Calculated properties

We ran DFT-r2SCAN on substitutional manganese on the titanium site (Mn_{Ti}) in PdTiGe in P31m (site fraction 1/9) and found that its near-Fermi-level density of states (DOS, window half-width ≈ 0.4 eV) is 0.585 states/eV per atom, its spin polarization near the Fermi level is 1.89 %, its net spin magnetization integrated over the cell is 3.378 Bohr magnetons and its maximum atom-resolved spin moment is 4.174 Bohr magnetons.
When substitutional germanium on the aluminum site (Ge_{Al}) (next to 6 Al, 2 Nb, 2 Ti and 2 W) in Al₅WNbTi in P4/mmm (site fraction 1/20) is calculated with rev-vdW-DF2, the near-Fermi-level density of states (DOS, window half-width ≈ 0.4 eV) is 0.579 states/eV per atom.
We ran DFT-r2SCAN on Pd₂Pt₂Ca₂P₃ in I4̄m2 and found that its near-Fermi-level density of states (DOS, window half-width ≈ 0.4 eV) is 0.359 states/eV per atom.
When Pt₃B in P6₃22 is calculated with DFT-PBEsol, the near-Fermi-level density of states (DOS, window half-width ≈ 0.4 eV) is 0.408 states/eV per atom.
We ran DFT-HSE06 on substitutional lithium on the zinc site (Li_{Zn}) in Zn₂Cu₂Ca₃Sb₄ in P3̄m1 (site fraction 1/6) and found that its near-Fermi-level density of states (DOS, window half-width ≈ 0.4 eV) is 0.125 states/eV per atom.
We ran DFT-PBEsol on substitutional palladium on the iridium site (Pd_{Ir}) (site 2 of 3) in NiIr₂Sc₃ in P3̄m1 (site fraction 1/12) and found that its near-Fermi-level density of states (DOS, window half-width ≈ 0.4 eV) is 0.507 states/eV per atom.
When Pb substituting for Mg in MgPtPdAu in Pmmm (1 in 8) is calculated with SOGGA11, the near-Fermi-level density of states (DOS, window half-width ≈ 0.4 eV) is 0.521 states/eV per atom.
When a neutral magnesium antisite on the palladium site (Mg_{Pd}) in Pd₂Mg₄Sr in P4₂/mnm (28-atom host supercell) is calculated with DFT-PBEsol, the near-Fermi-level density of states (DOS, window half-width ≈ 0.4 eV) is 0.433 states/eV per atom.
When SnAgBa in P4/nmm is calculated with TPSS, the near-Fermi-level density of states (DOS, window half-width ≈ 0.4 eV) is 0.658 states/eV per atom.
We ran DFT (LDA) on Ba2ZnIn in I4/mmm and found that its near-Fermi-level density of states (DOS, window half-width ≈ 0.4 eV) is 0.721 states/eV per atom.
We ran BEEF-vdW on substitutional lead on the platinum site (Pb_{Pt}) (site 2 of 3) in Al₃NiPt in P3m1 (site fraction 1/12) and found that its near-Fermi-level density of states (DOS, window half-width ≈ 0.4 eV) is 0.243 states/eV per atom.
We ran vdW-DF2 on Zn substituting for Pt in Pt6Pd2B in Fm-3m (1 in 24) and found that its near-Fermi-level density of states (DOS, window half-width ≈ 0.4 eV) is 1.121 states/eV per atom.
When a neutral ruthenium antisite on the aluminum site (Ru_{Al}) (next to 6 Al and 8 Ru) in Al₄PdRu₃ in Pmmm (32-atom host supercell) is calculated with DFT-HSE06, the near-Fermi-level density of states (DOS, window half-width ≈ 0.4 eV) is 0.287 states/eV per atom.
When substitutional chlorine on the nitrogen site (Cl_{N}) (site 1 of 3) in ZrHfCN in P3m1 (site fraction 1/9) is calculated with rMS-RPBEl, the near-Fermi-level density of states (DOS, window half-width ≈ 0.4 eV) is 0.252 states/eV per atom.
When Ti3Cu4Al2 in P-3m1 is calculated with DFT-r2SCAN, the near-Fermi-level density of states (DOS, window half-width ≈ 0.4 eV) is 0.429 states/eV per atom, the spin polarization near the Fermi level is 2.72 % and the maximum atom-resolved spin moment is 0.798 Bohr magnetons.
When a neutral Pd vacancy (site 2 of 2) in CaPd6In6 in C2/m (26-atom cell) is calculated with DFT-PBEsol, the near-Fermi-level density of states (DOS, window half-width ≈ 0.4 eV) is 0.476 states/eV per atom.
When a neutral Se vacancy in Cr5Te6Se2 in C2/m (26-atom cell) is calculated with SCAN, the near-Fermi-level density of states (DOS, window half-width ≈ 0.4 eV) is 0.291 states/eV per atom, the spin polarization near the Fermi level is 74.20 %, the net spin magnetization integrated over the cell is 30.09 Bohr magnetons and the maximum atom-resolved spin moment is 3.517 Bohr magnetons.
When substitutional nickel on the palladium site (Ni_{Pd}) in PdIr₂Y₃ in C2/m (site fraction 1/4) is calculated with optB88-vdW, the near-Fermi-level density of states (DOS, window half-width ≈ 0.4 eV) is 0.473 states/eV per atom.
When Ce₂MgSi₂ in P4/mbm is calculated with DFT-r2SCAN, the near-Fermi-level density of states (DOS, window half-width ≈ 0.4 eV) is 1.378 states/eV per atom, the spin polarization near the Fermi level is 71.83 % and the maximum atom-resolved spin moment is 0.818 Bohr magnetons. As measured, it has an ordered moment of 1.4 μB (for Ce, at 2 K, by neutron diffraction, on a single crystal).
We ran DFT-r2SCAN on Sb substituting for Sn in NbV2Sn2S10 in P-3m1 (1 in 6) and found that its near-Fermi-level density of states (DOS, window half-width ≈ 0.4 eV) is 0.444 states/eV per atom, its spin polarization near the Fermi level is 62.06 %, its net spin magnetization integrated over the cell is 7.55 Bohr magnetons and its maximum atom-resolved spin moment is 1.309 Bohr magnetons.
When Zr15TaAu4C8As4 in P3m1 is calculated with OFR2, the near-Fermi-level density of states (DOS, window half-width ≈ 0.4 eV) is 0.524 states/eV per atom.
When GeSb₃Se₆ in P1 is calculated with r2SCAN+D3(BJ), the near-Fermi-level density of states (DOS, window half-width ≈ 0.4 eV) is 0.351 states/eV per atom.
We ran HSE12s on a neutral Al vacancy (site 3 of 3) in Rh4PtAl5 in P4/mmm (40-atom cell) and found that its near-Fermi-level density of states (DOS, window half-width ≈ 0.4 eV) is 0.228 states/eV per atom.
When InNi₈Sc₃ in P3m1 is calculated with DFT-PBEsol, the near-Fermi-level density of states (DOS, window half-width ≈ 0.4 eV) is 0.839 states/eV per atom, the Hill shear modulus is 64.57 GPa, the E_Hill is 170.8 GPa, the elastic constant C11 is 264.3 GPa, the elastic constant C12 is 119.2 GPa and the elastic constant C13 is 101.2 GPa.
We ran DFT-HSE06 on substitutional nitrogen on the carbon site (N_{C}) (next to 2 Ta and 4 Ti) in NbTaTi₂C₄ in Pmmm (site fraction 1/16) and found that its near-Fermi-level density of states (DOS, window half-width ≈ 0.4 eV) is 0.225 states/eV per atom.
When substitutional gadolinium on the silver site (Gd_{Ag}) in alpha′-InAg₃ in Pm3̄m (site fraction 1/24) is calculated with PBEsol+SOC, the near-Fermi-level density of states (DOS, window half-width ≈ 0.4 eV) is 0.378 states/eV per atom, the net spin magnetization integrated over the cell is 7.172 Bohr magnetons, the maximum atom-resolved spin moment is 6.820 Bohr magnetons and the maximum absolute m_orb over all atomic sites is 0.067 Bohr magnetons.
When a neutral vacancy on the titanium sublattice (V_{Ti}) in TiTe₂ (titanium ditelluride) in R3̄m (36-atom host supercell) is calculated with rVV10 (remark: doubtful: it relaxed to a cell whose proportions differ from the given one's by over 8%), the near-Fermi-level density of states (DOS, window half-width ≈ 0.4 eV) is 0.552 states/eV per atom.
We ran DFT-PBEsol on a neutral vacancy on the molybdenum sublattice (V_{Mo}) in PtFe₄Mo in F4̄3m (24-atom host supercell) (remark: doubtful) and found that its near-Fermi-level density of states (DOS, window half-width ≈ 0.4 eV) is 0.912 states/eV per atom, its spin polarization near the Fermi level is -0.95 %, its net spin magnetization integrated over the cell is 27.68 Bohr magnetons and its maximum atom-resolved spin moment is 1.863 Bohr magnetons.
When WNb₆C₂N₅ in P1 is calculated with DFT-r2SCAN, the near-Fermi-level density of states (DOS, window half-width ≈ 0.4 eV) is 0.298 states/eV per atom.
When substitutional tin on the indium site (Sn_{In}) in InZn₂Ca₂ in P4/mbm (site fraction 1/6) is calculated with r2SCAN+SOC, the near-Fermi-level density of states (DOS, window half-width ≈ 0.4 eV) is 0.549 states/eV per atom.
We ran MS-B86bl on GaPdRhTi in I4̄m2 (remark: doubtful: the average over energy may be far from the value at the Fermi level itself, and can even change the other way) and found that its near-Fermi-level density of states (DOS, window half-width ≈ 0.4 eV) is 0.457 states/eV per atom.
When Ti3Ge in Cmcm is calculated with LDA (VWN), the near-Fermi-level density of states (DOS, window half-width ≈ 0.4 eV) is 1.146 states/eV per atom.